Calculated properties

## layered MnLi2O3, neutral oxygen vacancy (site 2 of 2), cell size N_atoms = 36
r2SCANh results
computed widest gap in the density of states around EF: 2.808 eV
computed energy gap between occupied and unoccupied states: 2.808 eV
net spin magnetisation per cell: 0.000 Bohr magnetons
maximum site-projected spin moment: 3.028 Bohr magnetons
expt.: undoped MnLi2O3 (C2/m): band gap 2.17 eV (powder, diffuse reflectance)

## monoclinic Zn2HgCd3S6 (space group Cm), magnesium substitutional on cadmium (site 2 of 3), on 1 of 9 sublattice sites
PBE0@PBE results
computed widest gap in the density of states around EF: 2.846 eV
computed energy gap between occupied and unoccupied states: 2.846 eV

## rhombohedral Zn2Mg3O5 (space group R-3m), neutral oxygen vacancy (next to 6 Mg), cell size N_atoms = 40
DFT (PBEsol) results
computed widest gap in the density of states around EF: 0.905 eV
computed energy gap between occupied and unoccupied states: 0.273 eV

## orthorhombic NiLi2O2 (space group Immm), neutral oxygen vacancy, cell size N_atoms = 45
AM05 results
computed widest gap in the density of states around EF: 0.410 eV
computed energy gap between occupied and unoccupied states: 0.410 eV

## orthorhombic LiHS (space group Pmc21), phosphorus substitutional on sulfur (site 1 of 2), on 1 of 8 sublattice sites
r2SCAN meta-GGA results
computed widest gap in the density of states around EF: 2.220 eV
computed energy gap between occupied and unoccupied states: 1.006 eV

## tetragonal AgNaSe (space group P4/nmm)
HSE06 hybrid DFT results
computed widest gap in the density of states around EF: 1.052 eV
computed energy gap between occupied and unoccupied states: 1.052 eV

## trigonal SnHfS4 (space group P-3m1)
HSE06 hybrid DFT results
computed widest gap in the density of states around EF: 1.719 eV
computed energy gap between occupied and unoccupied states: 1.719 eV

## monoclinic MoWS2Se2 (space group Pm), chlorine substitutional on selenium (site 1 of 4), doped with 25% chlorine
PBE+D3(BJ) results
computed widest gap in the density of states around EF: 0.381 eV
computed energy gap between occupied and unoccupied states: 0.000 eV
expt.: MoWS2Se2 (alloy, P63/mmc): optical gap 1.74 eV (nanostructure, UV-Vis absorbance)

## cubic perovskite TiSrO3, neutral hydrogen interstitial, cell size N_atoms = 40
PBE+U results
computed widest gap in the density of states around EF: 1.044 eV
computed energy gap between occupied and unoccupied states: 0.969 eV
expt.: undoped TiSrO3 (perovskite, Pm-3m): band gap 3.1 eV (indirect)

## InBF4 (space group Pnma)
r2SCAN meta-GGA results
computed widest gap in the density of states around EF: 4.856 eV
computed energy gap between occupied and unoccupied states: 4.856 eV

## orthorhombic TiMgN2 (space group Pnma)
HSE06 hybrid DFT results
computed widest gap in the density of states around EF: 1.592 eV
computed energy gap between occupied and unoccupied states: 1.592 eV

## tetragonal SnF4 (space group I4/mmm), oxygen substitutional on fluorine (1-fold site), 25% O doping, +0.8% biaxial strain in the (001) plane
r2SCAN+D3(BJ) results
computed widest gap in the density of states around EF: 2.048 eV
computed energy gap between occupied and unoccupied states: 0.000 eV

## SnSi5C4Ge2 (space group R3)
DFT-LDA results
computed widest gap in the density of states around EF: 0.478 eV
computed energy gap between occupied and unoccupied states: 0.478 eV

## monoclinic ZnCd2Te3 (space group Cm), silver substitutional on cadmium, on 1 of 10 sublattice sites
DFT (PBEsol) results
computed widest gap in the density of states around EF: 0.719 eV
computed energy gap between occupied and unoccupied states: 0.000 eV

## rhombohedral BiLi6RbO6 (space group R-3m), neutral oxygen vacancy, cell size N_atoms = 28
HSE06@PBE results
remark: doubtful
computed widest gap in the density of states around EF: 1.604 eV

## tetragonal TiZrSr2O6 (space group I4/m)
DFT (PBEsol) results
computed widest gap in the density of states around EF: 2.667 eV
computed energy gap between occupied and unoccupied states: 2.667 eV

## orthorhombic Na2SeO4 (space group Fddd)
HSEsol results
computed widest gap in the density of states around EF: 5.203 eV
computed energy gap between occupied and unoccupied states: 5.203 eV

## trigonal Mo4S5Se3 (space group P3m1)
r2SCANh results
computed widest gap in the density of states around EF: 0.963 eV
computed energy gap between occupied and unoccupied states: 0.963 eV

## trigonal PdNa2C2 (space group P-3m1)
HSE06 hybrid DFT results
computed widest gap in the density of states around EF: 1.467 eV
computed energy gap between occupied and unoccupied states: 1.467 eV
expt.: smallest direct gap 2.09 eV (powder, diffuse reflectance)

## monoclinic GeSi3O8 (space group C2), neutral lithium interstitial, cell size N_atoms = 24
DFT (PBEsol) results
computed widest gap in the density of states around EF: 4.000 eV
computed energy gap between occupied and unoccupied states: 0.000 eV

## rhombohedral AlScN2 (space group R-3m), +2% biaxial epitaxial strain on (0001), i.e. {111} referred to the cubic parent cell
HSE06 hybrid DFT results
computed widest gap in the density of states around EF: 1.538 eV
computed energy gap between occupied and unoccupied states: 1.538 eV

## monoclinic Na2HCl (space group C2/m), +0.5% biaxial epitaxial strain on (10-10), i.e. {211} referred to the cubic parent cell
PBE+D3(BJ) results
computed widest gap in the density of states around EF: 4.000 eV
computed energy gap between occupied and unoccupied states: 4.000 eV

## perovskite ZnKF3 (space group Pm-3m), gallium substitutional on zinc, doped with 12.5% gallium
r2SCAN meta-GGA results
computed widest gap in the density of states around EF: 3.861 eV
computed energy gap between occupied and unoccupied states: 0.000 eV

## cubic In3AlP4 (space group P-43m)
DFT (PBE) results
computed widest gap in the density of states around EF: 1.066 eV
computed energy gap between occupied and unoccupied states: 1.066 eV
expt.: In3AlP4 (alloy, P63mc): band gap 2.05 eV (nanostructure, 300 K, cathodoluminescence)

## alpha-PbO (space group P4/nmm), under -1.5% of biaxial strain in the (001) plane
DFT-LDA results
computed widest gap in the density of states around EF: 1.083 eV
computed energy gap between occupied and unoccupied states: 1.083 eV
expt.: unstrained PbO (litharge (α, tetragonal), P4/nmm): band gap 1.9 eV

## monoclinic W4S7Se (space group Pm)
HSE06 hybrid DFT results
computed widest gap in the density of states around EF: 1.412 eV
computed energy gap between occupied and unoccupied states: 1.412 eV

## cubic SnZrBa2O6 (space group Fm-3m)
DFT (PBEsol) results
computed widest gap in the density of states around EF: 3.712 eV
computed energy gap between occupied and unoccupied states: 3.712 eV
expt.: BaZr0.5Sn0.5O3 (alloy, Pm-3m): band gap 4.2 eV (UV-vis diffuse reflectance at room temperature)

## HfZrSi2O8 (space group I-4m2), neutral Hf-on-Si antisite (site 2 of 2), 36-atom cell
r2SCAN meta-GGA results
computed widest gap in the density of states around EF: 5.355 eV
computed energy gap between occupied and unoccupied states: 5.355 eV

## trigonal HfSiC2 (space group P3m1), phosphorus substitutional on carbon (next to 1 Si), on 1 of 16 sublattice sites
r2SCAN meta-GGA results
computed widest gap in the density of states around EF: 0.503 eV
computed energy gap between occupied and unoccupied states: 0.046 eV

## Ca2BiNbO6 (space group Amm2), Pb substituting for Ca, 1 in 8
HSE06 hybrid DFT results
computed widest gap in the density of states around EF: 4.173 eV
computed energy gap between occupied and unoccupied states: 4.173 eV

## m-HfO2, silicon substitutional on hafnium, on 1 of 8 sublattice sites
HSE06@PBE results
computed widest gap in the density of states around EF: 5.990 eV
computed energy gap between occupied and unoccupied states: 5.990 eV
expt.: undoped HfO2 (monoclinic, P21/c): band gap 5.8 eV

## Föppl-structure LiO, neutral oxygen vacancy, cell size N_atoms = 32
TPSS results
computed widest gap in the density of states around EF: 2.519 eV
computed energy gap between occupied and unoccupied states: 2.519 eV
expt.: undoped LiO (P63/mmc): optical gap 3.0 eV (powder, 295 K, UV/Vis diffuse reflectance)